Computed values

Calculations on Ir on the Sn site in Sr2SnO4 (P42/ncm, No. 138) (1 of 4 replaced) with hybrid DFT (HSE06) yield a computed widest gap in the density of states around E_F of 1.622 eV, a computed gap between the highest occupied and lowest unoccupied levels of 1.622 eV, a total spin moment m_s of the cell of 1 μB and a highest spin moment of any atom of 0.575 μB. Experiment gives undoped Sr2SnO4 (Cmce) an optical gap of 4.6 eV (roughly, at an unstated temperature, by optical absorption).

With PBEsol+DMFT, we obtain for Co on the Pt site in Sr2PtH4 (I4/mmm, No. 139) (1 of 5 replaced) a long-time d-shell moment in the paramagnet (maximum over sites) of 1.181 μB and an instantaneous d-shell moment (maximum over sites) of 1.434 μB.

Calculations on a Nb2IrSi2(100) slab (P4/mbm, No. 127) (film thickness 6.1 Å) with optB88-vdW (remark: doubtful: it includes the strain energy of another functional's geometry) yield a surface formation energy of 2.31 J/m².

Calculations on ordered TaWS2.5Se1.5 (P3m1, No. 156) with rev-vdW-DF2 yield an electronic density of states near the Fermi level (within about 0.4 eV) of 0.351 states/eV per atom.

With DFT (r2SCAN), we obtain for AuAl (P63/mcm) a volume of 18.8 Å^3/atom.

Calculations on a neutral Mg vacancy in MgHfO3 (R-3, No. 148) (calculated in a cell of 70 atoms) with r²SCAN+D3(BJ)-ATM yield a total spin moment m_s of the cell of 2 μB and a highest spin moment of any atom of 0.388 μB.

Calculations on a neutral Ni interstitial in Y2Ni2Te (P-6m2) (35-atom cell) with DFT (PBEsol) yield an electronic density of states near the Fermi level (within about 0.4 eV) of 0.840 states/eV per atom.

Calculations on Cd on the In site in InGaAlN3 (Cc, No. 9) (1 of 6 replaced) with DFT (PBEsol) (remark: doubtful: the moment doesn't fit the electron count, so bands are partly filled on this k-mesh) yield a total spin moment m_s of the cell of 0.778 μB and a highest spin moment of any atom of 0.114 μB.

Calculations on AgAuTe (C2/m, No. 12) with DFT (PBEsol) yield a K_0 of 38 GPa.

With vdW-DF2, we obtain for the (10-10) surface of ScGaAl2O6 (P-3m1) (5.4 Å film) an electron affinity (EA) of 4.52 eV.

Calculations on 1T-TiSe2 with rev-vdW-DF2 yield an electronic density of states near the Fermi level (within about 0.4 eV) of 0.348 states/eV per atom.

With optB88-vdW, we obtain for an ultrathin sheet of HfTaSnSe6 (Cm, No. 8) (2 layers thick) an electronic density of states near the Fermi level (within about 0.2 eV) of 0.250 states/eV per atom.